{"formula": "MoWSe4", "sg": "P-6m2", "xc": "LDA", "calculated smallest direct gap [eV]": 1.321, "expt.": "MoWSe4 (alloy, P63/mmc): smallest direct gap 1.6 eV (80 K, reflectance)"}
{"formula": "cubic CaF2", "case": "uniaxially strained by +1% along [001], zero transverse strain", "xc": "PBE0@PBE", "calculated smallest direct gap [eV]": 10.19, "expt.": "unstrained CaF2 (Fm-3m): smallest direct gap 12.1 eV (far-UV reflectance)"}
{"formula": "GeSn3S5Se3", "sg": "Pm", "case": "+1.6% isotropic strain within the (001) plane", "xc": "PBE+D3(BJ)", "calculated smallest direct gap [eV]": 0.491}
{"formula": "Rb3HI2", "sg": "P4/mmm", "xc": "r²SCAN+D3(BJ)", "calculated smallest direct gap [eV]": 3.730}
{"formula": "4H-SnS2", "sg": "P63mc", "xc": "PBE0@PBE", "calculated smallest direct gap [eV]": 2.884, "expt.": "SnS2 (CdI2 type (C6), P-3m1): smallest direct gap 2.88 eV (direct transition, optical absorption)"}
{"formula": "MgO", "sg": "F-43m", "xc": "HSE06@PBE", "calculated smallest direct gap [eV]": 5.049, "expt.": "MgO (Fm-3m): band gap 7.8 eV"}
{"formula": "TaInS2Se2", "sg": "Pm", "case": "(100) in-plane biaxial strain of +1%, no out-of-plane cell relaxation", "xc": "PBE0", "calculated smallest direct gap [eV]": 1.598}
{"formula": "HgCd2MgS4", "sg": "Cm", "xc": "HSE06@PBE", "calculated smallest direct gap [eV]": 2.070}
{"formula": "YLaO3", "sg": "P3m1", "case": "same cell size and shape as LaScO3", "xc": "LAK", "calculated smallest direct gap [eV]": 5.085}
{"formula": "InPS4", "sg": "I-4", "case": "uniaxially strained by +3% along [001], zero transverse strain", "xc": "PBEsol", "calculated smallest direct gap [eV]": 2.420, "expt.": "unstrained InPS4 (I-4): band gap 3.44 eV"}
{"formula": "Y2ScNbO7", "sg": "Cm", "xc": "PW91", "calculated smallest direct gap [eV]": 4.270}
{"formula": "cubic perovskite CaSnO3", "sg": "Pm-3m", "xc": "HSE06@PBE", "calculated smallest direct gap [eV]": 4.519}
{"formula": "Ge2SeTe", "case": "two-dimensional crystal, in-plane uniaxial ε = +1%, ⊥ shortest lattice translation", "xc": "PBE0@PBE", "calculated smallest direct gap [eV]": 1.739}
{"formula": "AlGaInSb3", "sg": "P63mc", "xc": "LAK", "calculated smallest direct gap [eV]": 0.330}
{"formula": "ZrGa2BaO6", "sg": "P4/mmm", "case": "same cell size and shape as BaAl2ZrO6", "xc": "PBEsol", "calculated smallest direct gap [eV]": 2.308}
{"formula": "B1 BaTe", "case": "under uniaxial strain of -1.5% in the [111] direction", "xc": "GW (G0W0@PBE)", "calculated smallest direct gap [eV]": 2.894}
{"formula": "cubic PbTiO3", "sg": "Pm-3m", "xc": "HSE06", "calculated smallest direct gap [eV]": 2.730}
{"formula": "AlGaAs2", "sg": "P3m1", "xc": "HSE06@PBE", "calculated smallest direct gap [eV]": 1.569}
{"formula": "wurtzite InP", "sg": "P63mc", "xc": "GW (G0W0@LDA)", "calculated smallest direct gap [eV]": 1.314, "expt.": "InP (P63mc): band gap 1.42 eV (nanostructure, 300 K, photoluminescence)"}
{"formula": "wurtzite ZnO", "sg": "P63mc", "xc": "HSE03", "calculated smallest direct gap [eV]": 2.251, "expt.": "band gap 3.4 eV"}
{"formula": "GeSiO4", "sg": "P21", "case": "under uniaxial strain of +1.5% in the [100] direction", "xc": "GW (G0W0@PBE)", "calculated smallest direct gap [eV]": 7.721}
{"formula": "In3Ga2AlP6", "sg": "Cm", "case": "+2.25% biaxial strain in the (001) plane, other dimensions held", "xc": "HSE06@PBE", "calculated smallest direct gap [eV]": 1.668}
{"formula": "MoWS4", "case": "two-dimensional crystal, uniaxial Δa/a0 = +2%, with a the shortest lattice vector", "xc": "PBEsol", "calculated smallest direct gap [eV]": 1.744}
{"formula": "HgZnCl4", "sg": "P-4m2", "case": "same cell size and shape as CdHgCl4", "xc": "PBEsol+D3(BJ)", "calculated smallest direct gap [eV]": 1.758}